Crystal & Space group & Case & Theory & Remark & Result & observed \\
\hline
HfPt2Si2 & I4/mmm & - & PET-OMat-S (machine-learned potential) & without LO-TO splitting & highest optical phonon frequency at Γ 551 cm⁻¹ & - \\
chalcopyrite cadmium germanium arsenide & - & at 2 GPa & rev-vdW-DF2 & without LO-TO splitting & highest optical phonon frequency at Γ 257 cm⁻¹ & CdGeAs2 (I-42d) at ambient pressure: highest zone-centre phonon = 273.7 cm⁻¹ (room-temperature micro-Raman) \\
Hf$_2$PtS$_2$Se$_4$ & P3m1, trigonal & - & HISS & - & calculated band-gap energy 1.14 eV & - \\
Pb$_3$HgTe$_4$ & Cmmm, orthorhombic & - & PET-MAD-S 1.6 (machine-learned potential) & - & Voigt–Reuss–Hill shear modulus 15.88 GPa; Young's modulus (Voigt–Reuss–Hill average) 42.05 GPa; ν$_{VRH}$ 0.324; longitudinal wave speed c$_L$ in a polycrystal 2.721 km s⁻¹; transverse acoustic velocity v$_T$ in polycrystalline form 1.388 km s⁻¹; Debye characteristic temperature from elastic data 143.6 K & - \\
zinc oxide (ZnO) & - & +4.5% shear strain between [0001] and [11-20] & r2SCAN-L & - & calculated minimum direct energy gap 0.878 eV & unstrained ZnO (adamantine, P63mc): band gap = 3.3 eV (300 K) \\
HfSn2S3Se3 & P3m1 & - & rVV10 & - & conduction-band effective mass 0.44 m0 & - \\
tetragonal platinum(II) sulfide & - & - & GFN1-xTB (tight binding) & doubtful: it relaxed to a cell whose proportions differ from the given one's by over 8% & volume 18.6 Å³ per atom & volume = 18.36 Å³/atom (diffraction) \\
LaIrCoO$_6$ & P312, trigonal & - & r²SCAN & - & volume 12.7 Å³ per atom & - \\
Ga2CO & P-4m2 & - & RPA@r2SCAN & - & E$_{form}$ -0.76 eV per atom & - \\
MgSnO3 & Cmcm & - & DD-r2SCANH & - & calculated minimum direct energy gap 5.255 eV & - \\
AgCuAl$_2$Te$_4$ & I-42m, tetragonal & - & PET-OMAD-S (machine-learned potential) & - & elastic stiffness coefficient c$_{44}$ 24.25 GPa; ν$_{VRH}$ 0.345; longitudinal wave speed c$_L$ in a polycrystal 3.768 km s⁻¹; transverse acoustic velocity v$_T$ in polycrystalline form 1.833 km s⁻¹; Debye characteristic temperature from elastic data 200.8 K & - \\
CrCu$_2$Pd & P4/mmm, tetragonal & - & GGA-PBEsol & - & K$_0$ 162 GPa & - \\